Computed values

[r2SCAN+rVV10] Na6SbOI (F-43m, No. 216): net spin moment = 0.00 μ_B/atom
[r2SCAN meta-GGA] Na4Cu4Se3S (P-6m2): calculated density = 4.40 g/cm^3, E_compound − E_competing phases = 34 meV/atom, atomization energy per atom = 3.28 eV/atom
[r2SCAN meta-GGA] Li2CaCo2N2 (Cmmm, No. 65): cell volume per atom = 12.6 Å3/atom
[r2SCAN meta-GGA] YNiSn (P-62m, No. 189): cell volume per atom = 19.8 Å3/atom [experimental value: YNiSn (Pnma): volume = 20.30 Å³/atom (diffraction)]
[r2SCAN meta-GGA] Zr4CuP5 (P-3m1, No. 164): cell volume per atom = 17.8 Å3/atom
[r2SCAN meta-GGA] Cs2Al2Sb2O7 (P-3m1, No. 164): calculated density = 4.41 g/cm^3, atomization energy per atom = 4.90 eV/atom
[r2SCAN+rVV10] TaNb2ReS8 (Imm2, No. 44): cell volume per atom = 18.8 Å3/atom
[HSE06 hybrid DFT] PbBiO2Cl (P4/mmm, No. 123): calculated smallest direct gap = 1.99 eV [experimental value: PbBiO2Cl (alloy, I4/mmm): band gap = 2.55 eV (optical absorption edge)]
[r2SCAN meta-GGA] NbCo2Pt (I4/mmm): net spin moment = 0.00 μ_B/atom
[r2SCAN meta-GGA] PtRuTe4 (P2/m, No. 10) (remark: the crystal is unstable): energy release (−ΔE) on reactive uptake of O2 = 3.23 eV per molecule
[PBEsol+U+V (U and V by linear response)] FeVO3 (R-3, No. 148), element: V: largest atomic magnetic moment from PBEsol+U+V = 3.86 μB
[r2SCAN meta-GGA] NiVO3 (Cmcm, No. 63): magnetization = 0.00 T, min(E_non-FM) − EFM = -22 meV per magnetic atom
[r2SCAN+rVV10] CsLuO2 (P63/mmc, No. 194): heat of formation = -2.95 eV/atom
[r2SCAN+U+rVV10] LaCoSc4I8 (P4/m, No. 83): net spin moment = 0.00 μ_B/atom
[r2SCANh] Ag3PS4 (I-43m, No. 217): cell volume per atom = 19.6 Å3/atom [experimental value: Ag3PS4 (Pmn21): volume = 21.32 Å³/atom (diffraction)]
[HSE06 hybrid DFT] Sr2BN2(N3) (P-6m2, No. 187): calculated smallest direct gap = 3.61 eV